When NbFeNiAs (space group P2$_1$) is calculated with r²SCAN+rVV10, the volume is 13.6 Å³ per atom. When Mn$_2$VS$_3$ (space group P$\bar{6}$m2) is calculated with r²SCAN+rVV10, the volume is 16.6 Å³ per atom. When Fe$_2$CoB$_2$ (space group P4/mbm) is calculated with r2SCAN, the volume is 8.6 Å³ per atom. When Ta5B4 (space group P6/mmm) (no spin) is calculated with r2SCAN, the volume is 12.0 Å³ per atom. We ran r²SCAN+rVV10 on Cu$_2$CSe$_3$ (space group C2) and found that its volume is 19.5 Å³ per atom. When Sr$_2$ZnTl$_2$Sn (space group P3m1) is calculated with r2SCAN, the volume is 29.1 Å³ per atom. When Hf$_3$WN$_6$ (space group Pcca) is calculated with r2SCAN, the volume is 12.3 Å³ per atom. We ran r2SCAN on CuF$_2$ (copper difluoride) (space group I4$_1$/amd) and found that its volume is 12.4 Å³ per atom. In the lab, CuF2 (P21/c) shows a volume of 11.45 Å³/atom (diffraction). We ran r²SCAN+rVV10 on ScWAs3 (space group Pmn21) and found that its volume is 18.2 Å³ per atom. We ran r²SCAN+rVV10 on Ti2SnO5 (space group I4mm) and found that its volume is 11.7 Å³ per atom. When Zn4SiN4 (space group Cmcm) is calculated with r2SCAN, the volume is 10.8 Å³ per atom. We ran r2SCAN on Mn$_2$FeIr (space group P4/mmm) and found that its volume is 13.2 Å³ per atom. We ran r2SCAN on AgSnF$_5$·H$_2$O (space group Pc) and found that its volume is 12.4 Å³ per atom. We ran PBEsol on BaY$_3$InSi$_2$ (space group Pmc2$_1$) and found that its volume is 27.0 Å³ per atom. When Cs$_4$SiI$_3$ (space group I$\bar{4}$3m) is calculated with SCAN, the volume is 54.2 Å³ per atom. We ran r2SCAN on Mn$_4$CoGe (space group P4$_2$/mmc) and found that its volume is 13.7 Å³ per atom. We ran PBEsol on Ta3Ru4Ge (space group Im-3m) and found that its volume is 15.0 Å³ per atom. We ran r2SCAN on Ti$_2$C (dititanium carbide) (space group P4$_2$/nnm) (no spin) and found that its volume is 13.7 Å³ per atom. When 4H-germanium is calculated with r2SCAN, the volume is 22.8 Å³ per atom. In experiments on Ge (Fd-3m), the volume is 22.63 Å³/atom (298 K, diffraction). We ran r²SCAN+U on Al2WO6 (space group Pbcn) and found that its volume is 9.7 Å³ per atom. When BiNbO$_3$ (space group P2$_1$) is calculated with r²SCAN+rVV10, the volume is 16.0 Å³ per atom. We ran r²SCAN+rVV10 on ArSe$_2$ (space group P2) and found that its volume is 30.5 Å³ per atom. When Zr$_2$IrSn (space group P2$_1$/c) is calculated with r2SCAN, the volume is 21.1 Å³ per atom. We ran r²SCAN+U on TaMoO5 (space group C2/c) and found that its volume is 12.1 Å³ per atom. When Li$_2$MnVO$_4$F (space group Pnma) is calculated with r²SCAN+U, the volume is 11.4 Å³ per atom. We ran r2SCAN on MnAu$_2$Sn$_3$ (space group C222$_1$) and found that its volume is 22.4 Å³ per atom. We ran r2SCAN on ZnGeSiO$_5$ (space group R3m) and found that its volume is 12.8 Å³ per atom. When CuSiO3 (space group P21/m) is calculated with r²SCAN+U, the volume is 12.3 Å³ per atom. When CuSiO3 (R-3) is measured, the volume is 15.50 Å³/atom (diffraction). We ran r²SCAN+U on Zn4MnFe3O8 (space group P1) and found that its volume is 12.3 Å³ per atom. We ran r²SCAN+rVV10 on BiMoSbSe5 (space group P-1) and found that its volume is 25.7 Å³ per atom. When Ru$_3$Si (space group Pmma) is calculated with r2SCAN, the volume is 13.0 Å³ per atom. When Mn$_3$Pd (space group P4/mmm) is calculated with r2SCAN, the volume is 14.8 Å³ per atom.